DFT results

Q: What does DFT-r2SCAN give for FeSe (space group Cmme, orthorhombic)?
A: The net magnetization is 0.00 μ_B/atom.

Q: What does DFT-PBEsol give for Fe3Al (space group P63/mmc) (at 12 GPa) (remark: doubtful)?
A: The net magnetization is 1.52 μ_B/atom.
Experimentally, Fe3Al (Fm-3m) at ambient pressure has a saturation moment per atom of 1.3 μB.

Q: What does WC give for MnFeCo3Pt3 (space group R-3m, rhombohedral) (cell parameters taken from MnFeCo3Ni3)?
A: The net magnetization is 1.02 μ_B/atom.

Q: What does DFT-HSE06 give for NaFeSn2O6 (space group C2/c, monoclinic) (FM)?
A: The net magnetization is 0.50 μ_B/atom.

Q: What does DFT-PBE give for Co2Au3 (space group R-3m, rhombohedral)?
A: The net magnetization is 0.73 μ_B/atom.

Q: What does DFT-PBE give for L10 FePd (space group P4/mmm, tetragonal)?
A: The net magnetization is 1.65 μ_B/atom.
Measurements on Fe0.5Pd0.5 (alloy, Fm-3m) find a saturation moment per atom of 1.604 μB.

Q: What does DFT-PBE give for a 2D sheet of MnPSe3 (remark: not the ground state)?
A: The net magnetization is 0.91 μ_B/atom.

Task: estimate the DFT-r2SCAN result for Pb2FeNbO6 (space group P4/mmm, tetragonal) (cell parameters taken from Ba2FeNbO6).
Answer: net magnetization 0.48 μ_B/atom

Task: estimate the DFT-r2SCAN result for Mn2WO6 (space group Cmce, orthorhombic).
Answer: net magnetization 0.89 μ_B/atom

Task: estimate the LDA+U result for BaSrMn2O6 (space group P-6m2, hexagonal) (ferromagnetic (0001) sheets with alternating magnetization).
Answer: net magnetization 0.00 μ_B/atom

Q: What does DFT-PBEsol give for MnCoB (space group Pnma) (on the lattice of MnCoP)?
A: The net magnetization is 1.14 μ_B/atom.

Q: What does DFT-r2SCAN give for KCrAs (space group P4/nmm, tetragonal)?
A: The net magnetization is 0.00 μ_B/atom.

Task: estimate the HSEsol result for a sheet of V2S3Se (+4% biaxial strain in its plane).
Answer: net magnetization 0.33 μ_B/atom

Q: What does PBE+U give for crednerite (CuMnO2) (+5.4% [001]/[010] shear strain) (remark: not the ground state)?
A: The net magnetization is 1.00 μ_B/atom.

Task: estimate the vdW-DF-cx result for CoNiCuSn (space group P21/m, monoclinic) (+1.5% [001] uniaxial strain).
Answer: net magnetization 0.31 μ_B/atom

Q: What does DFT-r2SCAN give for NaFeTi3O8 (space group Cm, monoclinic)?
A: The net magnetization is 0.00 μ_B/atom.

Q: What does rev-vdW-DF2 give for TaTiCo6Al4 (space group Pmm2, orthorhombic)?
A: The net magnetization is 0.23 μ_B/atom.

Q: What does DFT (LDA) give for Fe2AsBr (space group P-6m2, hexagonal) (FM)?
A: The net magnetization is 0.89 μ_B/atom.

Q: What does DFT-r2SCAN give for Li4Mn5Ni3O16 (space group Cm, monoclinic)?
A: The net magnetization is 0.68 μ_B/atom.

Q: What does DFT-r2SCAN give for Mn6AuAlC2 (space group P4/mmm, tetragonal) (cell parameters taken from Mn6CuAlC2)?
A: The net magnetization is 1.92 μ_B/atom.

Q: What does PBE+U give for Ba3CoV2O9 (space group P-3m1, trigonal)?
A: The net magnetization is 0.20 μ_B/atom.

Q: What does PBE+U give for Gd3Ni2CuPb12 (space group P-62m, hexagonal)?
A: The net magnetization is 0.41 μ_B/atom.

Task: estimate the DFT-PBEsol result for TiVO4 (space group Cmmm, orthorhombic) (-0.8% biaxial strain parallel to (100)).
Answer: net magnetization 0.17 μ_B/atom

Q: What does DFT (LDA) give for MnFe2Pt4Ni5 (space group Pmm2, orthorhombic)?
A: The net magnetization is 1.13 μ_B/atom.

Q: What does DFT-PBEsol give for YCoS3 (space group Pm-3m) (remark: doubtful)?
A: The net magnetization is 0.07 μ_B/atom.

Q: What does PBE+U give for AgPbFeF6 (space group P-31c)?
A: The net magnetization is 0.00 μ_B/atom.

Task: estimate the DFT (LDA) result for Mo2VSnS8 (space group P-6m2).
Answer: net magnetization 0.04 μ_B/atom

Q: What does DFT-r2SCAN give for CdMn2Te3 (space group P3m1, trigonal) (+2% [0001] uniaxial strain)?
A: The net magnetization is 0.00 μ_B/atom.

Task: estimate the DFT-PBEsol result for EuNb2O6 (space group P4/mmm, tetragonal) (+1% [001] uniaxial strain).
Answer: net magnetization 0.74 μ_B/atom

Task: estimate the vdW-DF result for RbK2Mn2F7 (space group I4/mmm, tetragonal) (remark: not the ground state).
Answer: net magnetization 0.83 μ_B/atom

Q: What does DFT-r2SCAN give for åkermanite-type Ba2CoGe2O7?
A: The net magnetization is 0.00 μ_B/atom.
Measurements on Ba2CoGe2O7 (P-421m) find a saturation moment per atom of 0.2583 μB (in a saturating field, along c, 0.5 K, pulsed-field magnetization).

Q: What does DFT-PBEsol give for TiBiCo2O6 (space group R3)?
A: The net magnetization is 0.30 μ_B/atom.